Ge2CdS2Te (P-3m1) | MACE-MPA-0 (machine-learned potential) | G_Hill: 27.25 GPa | isotropic Young's modulus in the Voigt–Reuss–Hill (VRH) scheme: 71.34 GPa | c11: 95.03 GPa | c12: 43.11 GPa | c13: 49.41 GPa | c33: 87.04 GPa
Sr4ZnCdO6 (C2/m) | r²SCAN | atomic volume: 15.7 Å^3/atom
Cs2SnCl4I2 (I4/mmm) | GGA-PBEsol | c13: 9.02 GPa | c33: 12.01 GPa | c44: 6.34 GPa | median optical transition energy: 7.167 eV | Poisson's ratio (Voigt–Reuss–Hill average): 0.295 | v_L (polycrystal): 2.106 km/s
In3Al2BP6 (P3m1), at 4.5 GPa | r²SCAN | ΔV/V_0: -4.917 %
K2Se5 (potassium pentaselenide) (C2/m), at 4 GPa | PBE0 | computed direct gap E_g,dir: 2.317 eV
ordered Sn0.5Ge1.5O3 (R3) | r²SCAN+rVV10 (remark: doubtful: two programs disagree under rev-vdW-DF2) | hole eff. mass (directional harmonic avg.): 0.826 m₀
TaCrNb2C4 (C2/m) | GGA-PBEsol | crystallographic density D_x: 9.269 g/cm^3 | mean nearest-neighbor separation: 2.145 angstrom | cell parameter a: 10.18 angstrom | lattice parameter b: 3.114 angstrom | unit cell dimension c: 5.357 angstrom | β angle of the conventional unit cell: 100.0 deg
Sr2Cu3O5 (Cmmm), -0.8% uniaxial strain along [100] | SevenNet-0 (machine-learned potential) | E(ε) − E(0): 0.453 meV/atom | tension-positive uniaxial stress: -1.343 GPa
Pd3Fe7 (C2/m) | PET-OMat-S (machine-learned potential) | G_Hill: 37.78 GPa | isotropic Young's modulus in the Voigt–Reuss–Hill (VRH) scheme: 103.1 GPa | Poisson's ratio (Voigt–Reuss–Hill average): 0.364 | v_L (polycrystal): 4.435 km/s | transverse sound velocity v_t of the polycrystalline aggregate: 2.049 km/s | Debye temperature Θ_D from the average sound velocity: 291.5 K; vs expt.: Pd3Fe7 (alloy, Fm-3m): Young's modulus 72 GPa (295 K, vibrating reed)
NaLiGe2Cl6 (R3) | GGA-PBEsol (remark: doubtful) | hole eff. mass (directional harmonic avg.): 0.868 m₀
Pd5AuCu8 (Amm2), at 5 GPa | GGA-PBEsol | density of states within about 0.4 eV of the Fermi energy: 0.431 states/eV per atom
HfV2N (P4/nmm) | HSE | formation energy: -0.94 eV atom⁻¹
Ba2GaTaO6 (Fm-3m) | GGA-PBEsol (remark: doubtful) | electron band mass: 1.14 m₀
Cu4Sc4Se7S (Imm2), on the lattice of Cu4In4Se7S | WC (remark: doubtful) | electron band mass: 1.20 m₀
C10H10O2S2 (C2/c), -1.5% biaxial strain in the (010) plane | rVV10 (remark: doubtful) | hole eff. mass (directional harmonic avg.): 8.289 m₀
Mg2Pt5P2 (P4/mmm) | GGA-PBEsol | lowest optical-branch frequency at the BZ center (negative for an imaginary mode): 61.50 cm-1
Ba3MoN3 (Cmcm) | LDA | density of states within about 0.4 eV of the Fermi energy: 0.412 states/eV per atom
MoRh2Co (Cmcm) | MACE-MPA-0 (machine-learned potential) | lowest optical-branch frequency at the BZ center (negative for an imaginary mode): 97.90 cm-1
TiMo5 (P-3m1) | TM | computed E_gap: 0.00 eV
2H-LiTaSe2 (P63/mmc) | optB88-vdW | atomic volume: 18.4 Å^3/atom
ZnNiPd6 (P4/mmm) | r²SCAN | atomic volume: 14.3 Å^3/atom
Y2ScGaN4 (I-4m2) | PET-MAD-S 1.6 (machine-learned potential) | formation energy: -1.48 eV atom⁻¹
LuZr8 (P6/mmm) | r²SCAN | formation energy: -0.02 eV atom⁻¹
Zr4CoNiGe2Si2 (Cm) | GGA-PBEsol | computed E_gap: 0.00 eV